Computed values

[LDA] (100)-oriented Tl2ZnF4 surface in I4/mmm, 8.2 Å slab: ionization potential (IP) = 6.48 eV
[r2SCAN+D3(BJ)-ATM] beta-gallium selenide in P6_3/mmc, B(Se) defect, site fraction 1/16 (remark: doubtful: the moment doesn't fit the electron count, so bands are partly filled on this k-mesh): calculated largest spacing between adjacent energy levels near the Fermi level = 0.909 eV, calculated E_gap (HOMO-LUMO) = 0.000 eV [lab value: undoped GaSe (P63/mmc): band gap = 2.0 eV]
[HSEsol] ZrCoZnIn in F-43m: DOS within ~0.4 eV of E_F = 0.270 states/eV per atom
[PBE0-1/3] germanium disulfide in I-42d, Ge-site vanadium, site fraction 1/16: calculated largest spacing between adjacent energy levels near the Fermi level = 3.780 eV, calculated E_gap (HOMO-LUMO) = 3.780 eV, cell spin magnetic moment = 1 μB, max. atomic spin moment m_s = 1.121 μB [lab value: undoped GeS2 (amorphous): optical gap = 3.07 eV (298 K, Tauc gap)]
[PBEsol] NiGe4 in P4/nbm: formation energy per atom = -0.06 eV per atom
[optB88-vdW] ordered Sr0.25Ca0.75Pt2 in Cm, Ba(Ca) defect (next to 1 Ca, 12 Pt and 3 Sr), site fraction 1/9 (remark: doubtful: it includes the strain energy of another functional's geometry): substitution energy = 0.67 eV
[r2SCAN] ordered Mg0.2Cd0.8Se0.2Te0.8 in Cm, Sb(Te) defect (site 4 of 4), 12.5% Sb doping: lattice parameter along the a axis = 15.18 Å, lattice parameter b = 4.481 Å, unit-cell edge length c = 11.24 Å, average bond length at the dopant site (4 nearest neighbors) = 2.781 Å, volumetric strain based on volume per atom = -0.303 %
[HSE06] Cs2RbInI4 in P2/m: lattice parameter along the a axis = 9.208 Å, lattice parameter b = 5.321 Å, unit-cell edge length c = 9.231 Å